tetragonal barium metatitanate (P4mm, #99) was studied in hybrid DFT (HSE06), where its theoretical least direct gap equals 3.90 eV. In the lab, it shows a smallest direct gap of 3.05 eV (tetragonal, single crystal, 298 K, from k^2 extrapolation, optical absorption edge).

Within G0W0 from HSE06, chalcopyrite cadmium tin diarsenide (on the HSE06 structure) is found to have a theoretical least direct gap of 0.24 eV. In the lab, it shows a band gap of 0.26 eV (chalcopyrite, 298 K).

K2CuNbS4 (Fddd) was studied in r2SCAN0, where its theoretical least direct gap equals 4.13 eV.

Within r2SCANh, perovskite lanthanum rhodium oxide is found to have a theoretical least direct gap of 1.73 eV. In experiments on LaRhO3 (Pnma), the band gap is 1.35 eV.

diopside (calcium magnesium disilicate) was studied in r2SCAN0, where its theoretical least direct gap equals 8.34 eV.

langasite-type strontium tantalum gallium silicate was studied in r2SCAN+D3, where its theoretical least direct gap equals 4.82 eV.

Within PBE0, monoclinic PbAg7P3S12 (P21/c, #14) (on the r2SCAN structure) (remark: it relaxed far from the starting structure) is found to have a theoretical least direct gap of 3.34 eV.

Within HSE06 with spin-orbit coupling, thorianite (thorium(IV) oxide) (on the r2SCAN structure) is found to have a theoretical least direct gap of 6.18 eV. As measured, it has a band gap of 5.4 eV (fluorite (cubic), single crystal, spectroscopic ellipsometry).